Simulation summary

With PBEsol, we obtain for O4 Sn1 Zr1 (P2/c) a calculated energy gap of 3.11 eV.
Calculations on C2 Si1 Ta3 (P$\bar{3}$m1) with PET-OMAD-S (machine-learned potential) yield a formation energy per atom of -0.55 eV/atom.
With r2SCAN, we obtain for InAl2N3 (Cmc21) (-0.75% uniaxial strain along [001]) an E$_{strained}$ − E$_{unstrained}$ of 0.532 meV atom⁻¹ and an applied uniaxial stress (σ > 0 for tension) of -1.751 GPa.
With HSE06@PBE, we obtain for 2H-WTe2 (P63/mmc) a calculated energy gap of 1.15 eV. In the lab, WTe2 (1T' monolayer, Pmn21) shows a band gap of 0.06 eV (monolayer, film, ARPES).